First-principles data

orthorhombic RbPSe6 (space group Pca2_1) / r2SCANh / calculated bandgap energy: 2.73 eV
baryte (BaSO4) / B3LYP / atomic volume: 15.2 Å3/atom [expt.: volume = 14.46 Å³/atom (diffraction)]
orthorhombic CsLu7Se11 (space group Cmce) / BEEF-vdW / calculated bandgap energy: 1.74 eV
tetragonal CuB2O4 (space group I-42d) / revPBE+D3 / ε_inf: 4.89
D03 Fe3Al / r2SCANh / atomic volume: 12.4 Å3/atom
tetragonal RuO2 (space group P4_2/mnm) / revTPSS (remark: the same as without the splitting, since it is a metal in revTPSS) / highest zone-centre mode frequency (LO/TO splitting included): 704 1/cm
zinc-blende BP, on the r2SCAN+D4 structure / r2SCAN (remark: of the electrons alone, at long wavelengths) / real part of the refractive index: 2.96 / birefringence magnitude: 0.000 [expt.: refractive index = 3.1 (zincblende, visible range)]
cubic RhAs3 (space group Im-3) / PBEsol, at 300 K with vibrations, on the crystal relaxed again in that / atomic volume: 19.0 Å3/atom [expt.: volume = 18.86 Å³/atom (diffraction)]
cubic Cu3N (space group Pm-3m) / BEEF-vdW / atomic volume: 14.4 Å3/atom [expt.: volume = 13.87 Å³/atom (diffraction)]
B2 CsI / HSE06 (remark: of the electrons alone, at long wavelengths) / real part of the refractive index: 1.74 / birefringence magnitude: 0.000 [expt.: refractive index = 1.84 (at 420 nm, Na-activated scintillator)]
rock-salt TmTe, 4f electrons in the valence / BLYP (remark: without LO-TO splitting) / highest phonon wavenumber at q = 0 (without LO–TO splitting): 99 1/cm [expt.: zone-centre TO phonon = 115 cm⁻¹ (IR reflectivity)]
CsGeB3O7 (space group Pna21) / HSE06 / atomic volume: 14.2 Å3/atom [expt.: volume = 13.69 Å³/atom (293 K, diffraction)]
cubic GdB6 (space group Pm-3m) / r2SCAN+rVV10 / C33: 494 GPa / C44: 55.6 GPa / C66: 55.6 GPa [expt.: C44 = 42 GPa (single crystal, 200 K, ultrasonic)]
tetragonal TiRh / r2SCAN+D4 (remark: in its own antiferromagnetic order) / magnetization M: 0.00 μ_B/atom
monoclinic TlGaSe2 / vdW-DF-cx (remark: it relaxed far from the starting structure) / atomic volume: 27.3 Å3/atom [expt.: volume = 28.00 Å³/atom (diffraction)]
zinc-blende ZnSe (space group F-43m) / LAK / frequency of the q = 0 transverse optical mode: 199 1/cm [expt.: zone-centre TO phonon = 206 cm⁻¹ (cubic)]
cubic Rh (space group Fm-3m) / LAK / aggregate shear modulus: 131 GPa / Young's modulus of a randomly oriented polycrystal: 329 GPa / Poisson coefficient ν in the isotropic approximation: 0.255 / C11: 355 GPa / C12: 157 GPa / C13: 157 GPa [expt.: shear modulus = 147 GPa (fcc, 298 K, annealed), Young's modulus = 386 GPa (293 K, 99% purity), Poisson's ratio = 0.26 (fcc), C11 = 413 GPa (fcc, 300 K), C12 = 194 GPa (fcc, 300 K)]
LiGaO2 (space group Pna21), on the r2SCAN structure / G0W0@r2SCAN / calculated minimum vertical gap between the valence and conduction bands: 6.16 eV [expt.: band gap = 5.6 eV (orthorhombic)]
KYbSiS4 (space group P21) / B3LYP / calculated bandgap energy: 1.77 eV [expt.: KYbSiS4 (monoclinic): band gap = 2.34 eV (single crystal)]
orthorhombic Co2Si / revPBE+D3 / m_spin(Co): 0.31 μB
Heusler Co2TiSn (space group Fm-3m) / vdW-DF2 / formation energy from the elements: -0.21 eV/atom [expt.: formation enthalpy = -154 kJ/mol, or -0.398 eV/atom (powder, 298 K, high-temperature direct synthesis calorimetry)]
Cs2MgSn3Se8 (space group P212121) / vdW-DF3-opt2 / lattice parameter a: 7.901 Å / unit-cell parameter b: 12.556 Å / unit cell dimension c: 18.471 Å [expt.: a = 7.905, b = 12.766, c = 18.474 Å (293 K, diffraction, on the paper's own axes)]
rhombohedral Be2SiO4 (space group R-3) / r2SCAN / lattice parameter a: 12.458 Å / unit cell dimension c: 8.237 Å [expt.: a = 12.45, c = 8.23 Å (phenakite)]
cubic Al (space group Fm-3m) / BLYP / aggregate shear modulus: 12.0 GPa / Young's modulus of a randomly oriented polycrystal: 33.7 GPa / Poisson coefficient ν in the isotropic approximation: 0.398 / C11: 74.9 GPa / C12: 44.7 GPa / C13: 44.7 GPa [expt.: shear modulus = 27 GPa (99.5% pure), Young's modulus = 72 GPa (pure, soft), Poisson's ratio = 0.34 (face-centered cubic), C11 = 108.2 GPa (fcc, single crystal, 298 K), C12 = 62 GPa (fcc)]